Calculations on In3GaN4 (P3m1) with DFT-PBEsol yield a volume per atom of 14.5 Å³ per atom.
Calculations on CaAl2ZrO6 (R32) (pressure: 1.5 GPa) with HSE06@PBE yield a calculated energy band gap of 5.71 eV.
With revPBE, we obtain for Hf2AlN3 (Immm) (at 12 GPa) a volume per atom of 10.5 Å³ per atom.
With PET-OMat-S (machine-learned potential), we obtain for SrNaIn2 (Fm-3m) (ε_[110] = -2.4%, uniaxial) a frequency of the lowest Γ-point optical mode (negative values denote imaginary frequencies) of 56.80 cm^-1.
Calculations on CuPt-ordered GaAs0.5Sb0.5 (+0.8% equibiaxial strain in (11-20)) with DFT-PBEsol yield a strain perpendicular to the (11-20) plane of -0.465 %.
With DFT-PBEsol, we obtain for HfZrTa3NbC6 (Cm) (ε_[001] = +0.75%, uniaxial) a volume per atom of 11.5 Å³ per atom.
With DFT-PBEsol, we obtain for Na2Ta4O11 (R-3c) a volume per atom of 12.0 Å³ per atom. Measurements on it find a volume of 11.92 Å³/atom (293 K, diffraction).
Calculations on HfZrTi2O8 (Pmm2) (ε_[001] = +3.6%, uniaxial) with AM05 yield a calculated lowest direct bandgap of 2.265 eV.
With SevenNet-0+D3(BJ) (machine-learned potential), we obtain for Zn4SnSiO8 (F-43m) a volume per atom of 10.9 Å³ per atom.
With BLYP, we obtain for Mg5CuO6 (Cmmm) (remark: doubtful: it includes the strain energy of another functional's geometry) an E_form of -2.53 eV/atom.
With MEAM (force field), we obtain for MnFe3 (Pmm2) (-0.8% biaxial strain in the (010) plane) a total energy per atom referenced to zero strain of 1.282 meV per atom and a direction-averaged in-plane stress σ_ip (positive for tension) of -2.205 GPa.
Calculations on MnFeNi (Imm2) (+1.2% equibiaxial strain in (001)) with DFT-PBEsol (remark: doubtful) yield a lattice parameter a of 2.440 angstrom, a unit cell dimension b of 3.503 angstrom, a c of 7.224 angstrom, a calculated density of 9.116 g/cm³, a mean nearest-neighbor separation of 2.388 angstrom and a shortest Mn–neighbor distance in the first coordination shell of 2.384 angstrom.
Calculations on ordered Na0.6Li0.4F (I4/mmm) with DFT-PBE yield an E_form of -2.76 eV/atom.
With DFT (LDA), we obtain for GaIn2As3 (P3m1) a volume per atom of 25.9 Å³ per atom.
With DFT-PBEsol, we obtain for SrPd2As2 (I4/mmm) a ρλ along the c-axis of 11.06 10⁻¹⁶ Ω m².
With DFT-PBEsol, we obtain for CoCuGeSi (Pmc21) a DOS near E_F (about ±0.2 eV) of 0.317 states/eV per atom.
Calculations on SnHgSe2 (R-3m) with MACE-MPA-0 (machine-learned potential) yield a volume per atom of 25.9 Å³ per atom.
Calculations on ordered Si3.5Ge1.5C2 (Imm2) (-1.5% equibiaxial strain in (001)) with DFT-PBEsol yield a lattice parameter a of 3.240 angstrom, a unit cell dimension b of 23.61 angstrom, a c of 5.052 angstrom, a calculated density of 3.975 g/cm³, a mean nearest-neighbor separation of 2.006 angstrom and a shortest Ge–neighbor distance in the first coordination shell of 2.297 angstrom.
Calculations on B33 ZrNi (Cmcm) with PW91 yield a volume per atom of 16.8 Å³ per atom. In the lab, it shows a volume of 16.65 Å³/atom (diffraction).
Calculations on ordered Ge0.125Si0.875 (R3m) with rSCAN (remark: doubtful: it includes the strain energy of another functional's geometry) yield an E_form of 0.01 eV/atom.
Calculations on Si2N2O (Cmc21) (-2% biaxial strain in the (010) plane) with DFT-PBEsol yield a volume per atom of 11.6 Å³ per atom. Experimentally, unstrained Si2N2O (Cmc21) has a volume of 11.70 Å³/atom (diffraction).
With SevenNet-l3i5 (machine-learned potential), we obtain for LaZrNO2 (I212121) an E_form of -2.74 eV/atom.
With rigid-ion Morse (force field), we obtain for SnGe2O6 (C2) (-2% equibiaxial strain in (010)) a volume per atom of 17.4 Å³ per atom.
With DFT-PBEsol, we obtain for SnGeSTe (R3m) (-3.6% equibiaxial strain in (0001)) (remark: without LO-TO splitting) a highest Γ-point phonon frequency of 207 cm^-1.
With DFT-PBE, we obtain for Hf2ZrTiO8 (P-42m) (-4.5% equibiaxial strain in (001)) (remark: doubtful) a hole eff. mass (directional harmonic avg.) of 2.598 m_e and a total energy per atom referenced to zero strain of 65.89 meV per atom.
With DFT-PBEsol, we obtain for GaVSe4 (Cmmm) a net spin moment of 0.03 Bohr magnetons per atom.
Calculations on L12 MnPt3 with DFT-r2SCAN yield a volume per atom of 14.9 Å³ per atom. Experiment gives MnPt3 (Pm-3m) a volume of 14.80 Å³/atom (diffraction).
With SevenNet-l3i5 (machine-learned potential), we obtain for LaCrO3 (Pnma) (remark: not the ground state; without LO-TO splitting) a highest Γ-point phonon frequency of 701 cm^-1.
Calculations on sphalerite (ZnS) with DFT-PBEsol yield a volume per atom of 19.1 Å³ per atom. When ZnS (F-43m) is measured, the volume is 19.84 Å³/atom (diffraction).
Calculations on Ru5Rh (P-6m2) with optB88-vdW yield a DOS near E_F (about ±0.2 eV) of 0.890 states/eV per atom.
Calculations on KLaTi2O6 (Fm-3m) with DFT-PBE yield a CBM effective mass of 0.59 m_e.
With vdW-DF-C09, we obtain for Ti2SnSiO8 (Pmmm) a hole eff. mass (directional harmonic avg.) of 1.873 m_e.